{"compound": "Al₂Pt₂Y₃Dy₅", "space_group": "F4̄3m, cubic", "method": "r²SCAN", "volume [Å³ per atom]": 25.9}
{"compound": "Al₂PbS₃", "space_group": "P3̄m1, trigonal", "method": "r²SCAN", "lowest optical vibration at Γ [cm⁻¹]": 3, "highest vibration at Γ, without the longitudinal shift [cm⁻¹]": 584}
{"compound": "Sr9Sn3O2", "space_group": "P-3m1", "system": "(01-11) surface", "method": "r²SCAN", "remark": "perhaps lowered by a distortion", "surface energy [J/m²]": 0.65}
{"compound": "PbZr₆Ba", "space_group": "Cmcm, orthorhombic", "method": "r²SCAN", "bulk modulus [GPa]": 46}
{"compound": "HfCu₂Rb₂Te₄", "space_group": "P4₂/mcm, tetragonal", "method": "HSE06", "calculated band gap [eV]": 2.05}
{"compound": "Hg3PtAu2Ir2Te6", "space_group": "Cmcm", "method": "r²SCAN", "formation energy [eV per atom]": -0.20}
{"compound": "PtBeBr₆", "space_group": "P1, triclinic", "method": "r²SCAN", "volume [Å³ per atom]": 30.1}
{"compound": "Y₂SiBr₂", "space_group": "P3̄m1, trigonal", "method": "r2SCAN+D4", "shear modulus [GPa]": 15, "Young's modulus [GPa]": 38}
{"compound": "Hf2TiO6", "space_group": "P21/c", "method": "r²SCAN", "electron self-trapping energy [eV]": 0.65, "depth of the self-trapped electron's level [eV]": 1.40, "self-trapping energy of an electron on a metal or metalloid [eV]": 0.65}
{"compound": "chalcopyrite AlCuSe₂", "space_group": "I4̄2d, tetragonal", "method": "r2SCAN+rVV10", "magnetic moment [μB per atom]": 0.00}
{"compound": "Al₇ScO₁₂", "space_group": "R3̄, rhombohedral", "method": "r²SCAN", "volume [Å³ per atom]": 8.9}
{"compound": "cubic perovskite PaRbO₃", "system": "ion: H, by: interstitial, directions: 1", "method": "a search for hops corrected in HSE06 (with a learned potential, which alone relaxed some or all structures)", "migration barrier for interstitial H along the easiest path, by HSE06 [eV]": 0.57}
{"compound": "AlAuHf(100) surface", "space_group": "F4̄3m, cubic", "method": "r²SCAN", "work function [eV]": 4.25}
{"compound": "ordered LiTa₀.₇₅Nb₀.₂₅O₃", "space_group": "R3, rhombohedral", "method": "r²SCAN", "calculated band gap [eV]": 4.15, "observed": "LiTa0.75Nb0.25O3 (alloy, R3c): band gap = 4.18 eV (diffuse reflectance)"}
{"compound": "ordered In₀.₅Ga₀.₅Te", "space_group": "Cm, monoclinic", "method": "r²SCAN", "bulk modulus [GPa]": 15}
{"compound": "Ni4ZnGa3Pb", "space_group": "P4/nmm", "system": "(001) surface, no spin", "method": "GGA-PBEsol", "work function [eV]": 3.97}
{"compound": "Cu4Te2SI", "space_group": "I-42m", "method": "r²SCAN", "density [g/cm³]": 5.98, "energy above competing phases [meV/atom]": 19, "cohesive energy [eV/atom]": 3.20, "states at Fermi level [per eV per atom]": 0.44}
{"compound": "GaTlO₃", "space_group": "Pnma, orthorhombic", "method": "DD-RSH-CAM with spin-orbit coupling", "calculated band gap [eV]": 2.14}
{"compound": "Pb₃Mg₃Lu₂(101̄3) surface", "space_group": "P6₃/mcm, hexagonal", "method": "r²SCAN", "surface energy [J/m²]": 0.73}
{"compound": "Al₆Ga₆Au₅Si", "space_group": "Cm, monoclinic", "method": "r²SCAN", "volume [Å³ per atom]": 18.2}
{"compound": "V₂RhGaO₈", "space_group": "C2/m, monoclinic", "method": "r2SCAN+U", "calculated least direct gap [eV]": 1.93}
{"compound": "SrCu2Si", "space_group": "Pmmn", "method": "r²SCAN", "magnetic moment [μB per atom]": 0.00}
{"compound": "Ti₁₃NiGe₂O₃₂", "space_group": "Immm, orthorhombic", "method": "r2SCAN+U", "density [g/cm³]": 4.54, "energy above competing phases [meV/atom]": 45}
{"compound": "Sc5O7", "space_group": "C2/m", "method": "r²SCAN", "shear modulus [GPa]": 94, "Young's modulus [GPa]": 242}